Compound  Space group  Case  Functional  Volume per atom [Å³/atom]  measured
B2 AuZn  #221  -  DFT-PBE  16.1  volume = 15.58 Å³/atom (diffraction)
orthorhombic Si2GeO6  #21  -  rigid-ion Morse (force field)  14.9  -
hexagonal Ba3SrNb2O9  #194  -  CHGNet 0.3.0 (machine-learned potential)  17.3  volume = 16.33 Å³/atom (diffraction)
alpha-MnTe  -  (0001) plane strained biaxially by -2%  DFT-PBE  22.6  unstrained MnTe (P63/mmc): volume = 25.08 Å³/atom (diffraction)
In6P5As  C222  +1.2% biaxial strain in the (001) plane  GFN1-xTB (tight binding)  27.1  -
cubic WP  #216  -  PET-OMat-S (machine-learned potential)  20.0  WP (Pnma): volume = 14.39 Å³/atom (diffraction)
monoclinic CoPd3Ge2Si2  #6  -  DFT-PBEsol  14.3  -
TaNbO4  P21/c  -  PET-OMat-S (machine-learned potential)  12.2  -
trigonal SnSiNSb  #156  under 6 GPa pressure  rev-vdW-DF2  21.7  -
rhombohedral NaPO3  #167  -  DFT-PBEsol  8.2  NaPO3 (P21/c): volume = 13.12 Å³/atom (diffraction)
tetragonal HfZrS4  #115  -  DFT-PBEsol  19.9  -
cubic GeFe2O4  #227  -  PET-OMat-S (machine-learned potential)  11.1  volume = 10.63 Å³/atom (diffraction)
tetragonal CsRbSn2Br6  #123  -  SevenNet-0 (machine-learned potential)  40.6  -
cubic HfCo2  #227  -  DFT-PBEsol  12.9  volume = 13.68 Å³/atom (diffraction)
Sn3C2Ge  I-4m2  -2% uniaxial strain along [110]  PET-OMAD-S (machine-learned potential)  19.4  -
Be  P63/mmc  -0.8% biaxial strain in the (0001) plane  DFT-PBEsol  7.7  unstrained Be (P63/mmc): volume = 8.11 Å³/atom (diffraction)
L10 FePd  -  under 1.5 GPa pressure  CHGNet 0.3.0 (machine-learned potential)  13.7  -
cubic Cu7Ni  #225  -  GFN1-xTB (tight binding)  13.6  -
cubic NiFe  #221  -  EAM (force field)  10.8  NiFe (P4/mmm): volume = 11.49 Å³/atom (diffraction)
monoclinic InGaSb2  #9  -  PET-MAD-S 1.6+D3(BJ) (machine-learned potential)  31.4  -
tetragonal Sn4ZnSe5  #139  under 2 GPa pressure  DFT-r2SCAN  25.4  -
rhombohedral Ti2CN  #166  +2.4% [1-100] uniaxial strain  DFT-PBE  10.0  -
hexagonal MgMn6Sn6  #191  ferromagnetic (10-11) sheets with alternating magnetization  DFT-PBEsol  17.2  -
trigonal MoZr2N3  #164  -  DFT (LDA)  10.9  -
cubic Cs2NaYCl6  #225  -  DFT-PBEsol  30.2  volume = 30.97 Å³/atom (diffraction)
rhombohedral PtNiTe2  #160  (0001) plane strained biaxially by +2.25%  PBE+D3(BJ)  21.0  -
monoclinic CdMnS2  #8  -0.8% [010] uniaxial strain  PET-OMat-S (machine-learned potential)  24.1  -
orthorhombic RuNbO4  #65  (100) plane strained biaxially by +1.6%  MACE-MPA-0 (machine-learned potential)  11.9  -
WMoS4  P-6m2  at 1.5 GPa  PBE+D3(BJ)  16.9  -
trigonal Mg2V3O8  #159  -  PBE+U  11.1  -
fcc Ir  Fm-3m  -  DFT-PBEsol  14.0  volume = 14.15 Å³/atom (diffraction)
monoclinic Ti2SiGe  #12  -  AM05  14.8  -